Computed values

Q: What does EAM (force field) give for Fe3Co3Ni in I4mm?
A: The volume is 11.3 Å³/atom.

Task: estimate the CHGNet 0.3.0+D3(BJ) (machine-learned potential) result for C22H18O2 in P-1 (at 0.5 GPa) (remark: doubtful: it relaxed to a cell whose proportions differ from the given one's by over 8%).
Answer: volume 8.4 Å³/atom
Experimentally, C22H18O2 (P-1) at ambient pressure has a volume of 9.35 Å³/atom (100 K, diffraction).

Q: What does CHGNet 0.3.0 (machine-learned potential) give for HMnOI in Pmc2_1 ((010) plane strained biaxially by -3%)?
A: The volume is 17.8 Å³/atom.

Task: estimate the GGA-PBEsol result for Ba2HfO4 in I4/mmm ((110) plane strained biaxially by +1%).
Answer: volume 16.5 Å³/atom

Q: What does CHGNet 0.3.0 (machine-learned potential) give for Ru2Al3 in I4/mmm (at 5 GPa)?
A: The volume is 13.5 Å³/atom.

Task: estimate the PET-OMat-S (machine-learned potential) result for PbFCl-type BaFI.
Answer: volume 30.6 Å³/atom
Measurements on it find a volume of 28.74 Å³/atom (diffraction).

Q: What does PET-OMat-S (machine-learned potential) give for Li3VO4 in I-42m?
A: The volume is 11.0 Å³/atom.
In the lab, Li3VO4 (Pmn21) shows a volume of 10.65 Å³/atom (diffraction).

Q: What does r²SCAN give for Nb in Im-3m (-2% uniaxial strain along [001])?
A: The volume is 17.9 Å³/atom.
In the lab, unstrained Nb (Im-3m) shows a volume of 18.07 Å³/atom (diffraction).

Task: estimate the GGA-PBEsol result for NiIr2Si2 in P-3m1.
Answer: volume 13.3 Å³/atom

Q: What does r2SCAN+D3(BJ) give for ordered WS0.5Se1.5 in C2/m?
A: The volume is 19.9 Å³/atom.

Q: What does PET-OMat-S (machine-learned potential) give for Ga3AlN2As2 in Pm ((001) plane strained biaxially by -1%)?
A: The volume is 16.5 Å³/atom.

Task: estimate the DFT-LDA result for cubic germanium monosulfide in Fm-3m.
Answer: volume 18.5 Å³/atom
Experimentally, GeS (Pnma) has a volume of 20.48 Å³/atom (diffraction).

Task: estimate the HSEsol result for Mn4SiC2As in P-6m2 (remark: not the ground state; doubtful).
Answer: volume 11.5 Å³/atom

Q: What does vdW-DF2 give for Co2S in Cmcm (at 2 GPa)?
A: The volume is 14.8 Å³/atom.

Task: estimate the SevenNet-0 (machine-learned potential) result for CuIn2Bi in R3m.
Answer: volume 25.2 Å³/atom

Task: estimate the GGA-PBEsol result for Zr4Fe2Pt2SbAs3 in C2 ((100) plane strained biaxially by -1.5%).
Answer: volume 17.9 Å³/atom

Q: What does DFT-LDA give for ZrTiCoIn in P4mm?
A: The volume is 16.5 Å³/atom.

Task: estimate the HSE result for Tl2TeO2F4 in I4/m.
Answer: volume 19.6 Å³/atom

Task: estimate the HSE result for lanthanum zirconate pyrochlore ((111) plane strained biaxially by +1.2%).
Answer: volume 14.5 Å³/atom
In the lab, unstrained La2Zr2O7 (Fd-3m) shows a volume of 14.26 Å³/atom (diffraction).

Q: What does CHGNet 0.3.0 (machine-learned potential) give for MgBe2Zn2S5 in R3m (R3m configuration, 10% heteroatomic pairs)?
A: The volume is 18.4 Å³/atom.

Task: estimate the rVV10 result for In4SeS2 in R-3m.
Answer: volume 26.1 Å³/atom

Q: What does r²SCAN give for Y2Ag4In3 in P-3m1?
A: The volume is 21.6 Å³/atom.

Task: estimate the EAM (force field) result for L12 Pt3Ag in Pm-3m (+1.5% uniaxial strain parallel to [111]).
Answer: volume 15.1 Å³/atom
Experiment gives unstrained Pt3Ag (Pm-3m) a volume of 14.83 Å³/atom (diffraction).

Q: What does SevenNet-l3i5+D3(BJ) (machine-learned potential) give for InGaS3 in Cmc2_1 ((010) plane strained biaxially by +2.4%)?
A: The volume is 22.8 Å³/atom.